Formula	Symmetry	System	measured	Method	Remark	Result
InAl2P2N	Imm2	-	-	r2SCAN	-	B0 104 GPa
Sn5PbS6	C2/m	-	-	MACE-MPA-0 (machine-learned potential)	-	minimum optical phonon frequency ω_min at the Γ point (imaginary modes negative) -58.42 cm⁻¹
Pb2BaTe3	P-3m1	-	-	PET-OMAD-S (machine-learned potential)	without LO-TO splitting	highest optical phonon frequency at Γ 120 cm⁻¹
PdRb2F5	P4/mmm	ε_biax = -1.2% in the (100) plane	-	r2SCAN	-	mean density of states in a window of roughly ±0.2 eV centred on EF 0.064 states/eV per atom; energy relative to the unstrained structure 1.542 meV/atom; mean biaxial stress (tension positive) -1.098 GPa
SnCd2Rb2Te4	C2/m	in the Cs2Cd2SnTe4 lattice	-	r²SCAN+SOC	-	calculated lowest direct band-gap energy E_dir 1.474 eV
CdCu4Sc	F-43m	under biaxial strain of +2.4% in the (110) plane, other dimensions fixed	-	PBEsol	-	calculated E_gap 0.00 eV
HfSi6C2Ge5	R3m	-	-	PBEsol	-	mean atomic volume 18.6 Å3/atom
SnHg4Ge3S4	P3m1	-	-	PBEsol	-	D_calc 7.669 g/cm³; mean NN distance 2.673 Å; a 7.766 Å; lattice constant c 5.253 Å; ⟨d⟩ from the Ge site to its 6 NNs 2.738 Å
HgLiBr3	C2/m	ε_biax = -0.5% in the (001) plane	-	rVV10	-	mean atomic volume 29.0 Å3/atom
ZnMgGeO4	Imma	-	-	DD-r²SCANH+SOC	-	calculated E_gap 5.58 eV
Al2B2SbAs3	Cm	-	-	mTASK	doubtful: the gap is so narrow that the bands may be crossed or inverted	calculated lowest direct band-gap energy E_dir 0.117 eV
Ta3ZrC4	Pm-3m	-	-	r2SCAN	-	heat of formation -0.82 eV per atom
double perovskite NbLa2LiO6	-	-	-	mTASK	-	me* 2.29 m_0
LiBrF2	P63/mmc	-	-	PBEsol	doubtful	static dielectric constant 36.7
L12 Mn3Ge	Pm-3m	-	ordered moment = 0.87 μB (powder, for Mn, saturation magnetisation per Mn)	LDA	-	mean density of states in a window of roughly ±0.2 eV centred on EF 1.125 states/eV per atom; average electron speed at the Fermi level 1.932 10⁵ m/s; spin polarisation of the electronic states near the Fermi level 66.98 %; maximum local spin moment 1.568 Bohr magnetons
Ni5Ta	P-62m	under uniaxial strain of -1.5% in the [0001] direction	-	r2SCAN	-	minimum optical phonon frequency ω_min at the Γ point (imaginary modes negative) 144.1 cm⁻¹
FeReMn2B4	Pm	-	-	r2SCAN	-	net spin moment 0.95 μB per atom
Sc3N2	R-3m	-	-	r2SCAN	-	ρλ along the c-axis 66.75 10⁻¹⁶ Ω m²
AgCd3Ta6	Amm2	-	-	PBEsol	-	elastic Debye temperature θD 274.4 K
AlGaCu2Se3S	P1	-	-	HSE06	-	calculated E_gap 1.98 eV
Sn3N4	R-3m	-	-	LAK	-	mean atomic volume 13.5 Å3/atom
ordered Mg0.5Zn0.5Ag	Fm-3m	-	-	PBEsol	without LO-TO splitting	highest optical phonon frequency at Γ 248 cm⁻¹
In6BP4As3	R3m	-	-	PET-OMat-S (machine-learned potential)	-	heat of formation -0.06 eV per atom
Al2In2NP3	Amm2	ε_biax = -4.5% in the (001) plane	-	MACE-MPA-0+D3(BJ) (machine-learned potential)	-	energy relative to the unstrained structure 22.09 meV/atom; mean biaxial stress (tension positive) -4.012 GPa
TiAg2	P4/nmm	-	-	LDA	without LO-TO splitting	highest optical phonon frequency at Γ 311 cm⁻¹
Mg4PbSeTe4	I4/mmm	at a pressure of 6 GPa	-	r2SCAN	doubtful	static dielectric constant 23.4
TiNiPd2	P4/mmm	at 6 GPa	-	r2SCAN	without LO-TO splitting	highest optical phonon frequency at Γ 245 cm⁻¹
Al3Co5	Im-3m	-	-	r²SCAN+rVV10	-	mean density of states in a window of roughly ±0.2 eV centred on EF 0.248 states/eV per atom; spin polarisation of the electronic states near the Fermi level 62.00 %; maximum local spin moment 2.195 Bohr magnetons
BiSbSTe2	Cm	-	-	r²SCAN+D3(BJ)	-	mean atomic volume 30.9 Å3/atom
NbZrN2	P-6	-	-	PBEsol	-	elastic stiffness constant C33 509.7 GPa; elastic stiffness constant C44 138.0 GPa; ν (Hill average) 0.278; longitudinal sound velocity vl (polycrystalline) 7.773 km s⁻¹; polycrystalline transverse sound velocity 4.309 km s⁻¹; elastic Debye temperature θD 624.0 K
TeSe2	C2	at a pressure of 2 GPa	-	HSE06+D3(BJ)	-	calculated E_gap 0.83 eV
LiNbO3-type TiMgO3	R3c	-	TiMgO3 (R-3): highest zone-centre phonon = 714 cm⁻¹ (powder, 293 K, Raman spectroscopy)	r2SCAN	without LO-TO splitting	highest optical phonon frequency at Γ 793 cm⁻¹